Computed values

r2SCAN+rVV10 gives V3Tc3MnRu (space group R3m) a maximum atomic magnetic moment μ_max of 3.36 μ_B, a net magnetization of 0.36 T, an abs((N_↑ − N_↓)/(N_↑ + N_↓)) at EF of 60 % and an energy gain of the FM state over the most stable alternative spin configuration of 93 meV per magnetic atom. r2SCAN+rVV10 gives MgNi₂Bi (space group P3) (remark: the magnetic order is undecided) a maximum atomic magnetic moment μ_max of 0.77 μ_B, a net magnetization of 0.13 T, an abs((N_↑ − N_↓)/(N_↑ + N_↓)) at EF of 34 % and an energy gain of the FM state over the most stable alternative spin configuration of 1 meV per magnetic atom. r2SCAN+U predicts that MnSnO3 (space group R3c) has a maximum atomic magnetic moment μ_max of 4.18 μ_B, a net magnetization of 0.00 T and an energy gain of the FM state over the most stable alternative spin configuration of -17 meV per magnetic atom. r2SCAN+rVV10 predicts that OsSb2O7 (space group Cmmm) has a maximum atomic magnetic moment μ_max of 0.69 μ_B, a net magnetization of 0.00 T, an abs((N_↑ − N_↓)/(N_↑ + N_↓)) at EF of 0.00 % and an energy gain of the FM state over the most stable alternative spin configuration of -49 meV per magnetic atom. r2SCAN predicts that ThFe₂GeC (space group P6₃/mmc) has a maximum atomic magnetic moment μ_max of 2.33 μ_B, a net magnetization of 0.00 T, an abs((N_↑ − N_↓)/(N_↑ + N_↓)) at EF of 0.00 % and an energy gain of the FM state over the most stable alternative spin configuration of -142 meV per magnetic atom. r2SCAN+rVV10 predicts that CuRu2OI6 (space group Immm) (remark: the magnetic order is undecided) has a maximum atomic magnetic moment μ_max of 0.60 μ_B, a net magnetization of 0.00 T, an abs((N_↑ − N_↓)/(N_↑ + N_↓)) at EF of 0.00 % and an energy gain of the FM state over the most stable alternative spin configuration of -2 meV per magnetic atom. r2SCAN predicts that Pt₂IrO₆ (space group Pnnm) (remark: the magnetic order is undecided) has a maximum atomic magnetic moment μ_max of 0.36 μ_B and an energy gain of the FM state over the most stable alternative spin configuration of -2 meV per magnetic atom. r2SCAN predicts that ErFe₄Ge₂ (space group P4₂/mnm) (remark: 4f moments left out) has a maximum atomic magnetic moment μ_max of 2.69 μ_B, a net magnetization of 1.10 T, an abs((N_↑ − N_↓)/(N_↑ + N_↓)) at EF of 25 % and an energy gain of the FM state over the most stable alternative spin configuration of 38 meV per magnetic atom. r2SCAN+rVV10 predicts that Ba2Mn2ZnAs2Te2 (space group P-4m2) has a maximum atomic magnetic moment μ_max of 3.95 μ_B, a net magnetization of 0.00 T and an energy gain of the FM state over the most stable alternative spin configuration of -436 meV per magnetic atom. r2SCAN+U predicts that Zn₃Cr₂O₈ (space group Cmce) has a maximum atomic magnetic moment μ_max of 1.00 μ_B, a net magnetization of 0.16 T, an abs((N_↑ − N_↓)/(N_↑ + N_↓)) at EF of 100 % and an energy gain of the FM state over the most stable alternative spin configuration of 13 meV per magnetic atom. r2SCAN+U predicts that AgCuRhTiO₄ (space group C2/m) (remark: the magnetic order is undecided) has a maximum atomic magnetic moment μ_max of 0.41 μ_B, a net magnetization of 0.05 T, an abs((N_↑ − N_↓)/(N_↑ + N_↓)) at EF of 2 % and an energy gain of the FM state over the most stable alternative spin configuration of 0.0 meV per magnetic atom. r2SCAN+rVV10 predicts that NiC (space group P3̄m1) (remark: the magnetic order is undecided) has a maximum atomic magnetic moment μ_max of 0.86 μ_B, a net magnetization of 0.45 T, an abs((N_↑ − N_↓)/(N_↑ + N_↓)) at EF of 71 % and an energy gain of the FM state over the most stable alternative spin configuration of 0.0 meV per magnetic atom. r2SCAN+rVV10 predicts that FeIrAl (space group C2/m) has a maximum atomic magnetic moment μ_max of 3.20 μ_B, a net magnetization of 0.88 T, an abs((N_↑ − N_↓)/(N_↑ + N_↓)) at EF of 9 % and an energy gain of the FM state over the most stable alternative spin configuration of 87.9 meV per magnetic atom. r2SCAN predicts that Zr3MnCo2O (space group Fd-3m) has a maximum atomic magnetic moment μ_max of 3.19 μ_B, a net magnetization of 0.48 T, an abs((N_↑ − N_↓)/(N_↑ + N_↓)) at EF of 1 % and an energy gain of the FM state over the most stable alternative spin configuration of 66 meV per magnetic atom. r2SCAN predicts that CaMgFeTe₃ (space group P2₁/m) (remark: the magnetic order is undecided) has a maximum atomic magnetic moment μ_max of 2.88 μ_B, a net magnetization of 0.18 T, an abs((N_↑ − N_↓)/(N_↑ + N_↓)) at EF of 19 % and an energy gain of the FM state over the most stable alternative spin configuration of 0.0 meV per magnetic atom. r2SCAN+U gives NaVO₂ (space group R3̄m) (remark: the magnetic order is undecided) a maximum atomic magnetic moment μ_max of 1.52 μ_B and a net magnetization of 0.00 T. In the lab, NaVO2 (C2/m) shows an ordered moment of 0.98 μB (powder, for V). r2SCAN+U+rVV10 predicts that FeSb₃O₆ (space group Ia3̄) has a maximum atomic magnetic moment μ_max of 3.96 μ_B, a net magnetization of 0.00 T and an energy gain of the FM state over the most stable alternative spin configuration of -19 meV per magnetic atom. r2SCAN gives BaCu₄N₂ (space group C2/m) a maximum atomic magnetic moment μ_max of 0.21 μ_B, a net magnetization of 0.00 T, an abs((N_↑ − N_↓)/(N_↑ + N_↓)) at EF of 0.00 % and an energy gain of the FM state over the most stable alternative spin configuration of -33 meV per magnetic atom. HSE06 predicts that Sc2GaTiO6 (space group Pna21) (remark: the magnetic order is undecided) has a maximum atomic magnetic moment μ_max of 0.66 μ_B, a net magnetization of 0.10 T and an energy gain of the FM state over the most stable alternative spin configuration of 0.0 meV per magnetic atom. r2SCAN gives CrAgAl₂ (space group P3̄m1) (remark: the magnetic order is undecided) a maximum atomic magnetic moment μ_max of 2.81 μ_B, a net magnetization of 0.00 T and an abs((N_↑ − N_↓)/(N_↑ + N_↓)) at EF of 0.00 %. r2SCAN+rVV10 gives Cu₃AgPO₂ (space group P1) (remark: the magnetic order is undecided) a maximum atomic magnetic moment μ_max of 0.72 μ_B, a net magnetization of 0.03 T, an abs((N_↑ − N_↓)/(N_↑ + N_↓)) at EF of 2 % and an energy gain of the FM state over the most stable alternative spin configuration of 0.0 meV per magnetic atom. r2SCAN+U gives CuNi₂PtO₅ (space group P2₁/m) (remark: the magnetic order is undecided) a maximum atomic magnetic moment μ_max of 1.67 μ_B, a net magnetization of 0.12 T and an energy gain of the FM state over the most stable alternative spin configuration of -66 meV per magnetic atom. r2SCAN+U+rVV10 gives Ni2W3Cl14 (space group P-1) a maximum atomic magnetic moment μ_max of 1.82 μ_B, a net magnetization of 0.05 T and an energy gain of the FM state over the most stable alternative spin configuration of -118.4 meV per magnetic atom. r2SCAN gives FeSn2Ge (space group P42/mnm) a maximum atomic magnetic moment μ_max of 2.57 μ_B, a net magnetization of 0.35 T, an abs((N_↑ − N_↓)/(N_↑ + N_↓)) at EF of 12 % and an energy gain of the FM state over the most stable alternative spin configuration of 125 meV per magnetic atom.